Computed values

According to PBEsol, BaZn4Si3 [P4/mmm] has a density of states within about 0.2 eV of the Fermi level of 0.229 states/eV per atom.

At the PBEsol level, spinel Ni2GeO4 (AFM, alternating (001) planes) shows a volume of 10 Å³/atom.

According to LDA, NaBiTi2O6 [P4/mmm] (remark: doubtful: it includes the strain energy of another functional's geometry) has an energy of formation of -2.7 eV/atom.

According to PBEsol, rhombohedral GeSe has a bulk modulus of 50 GPa. Measurements on GeSe (Pnma) find a bulk modulus of 37.9 GPa.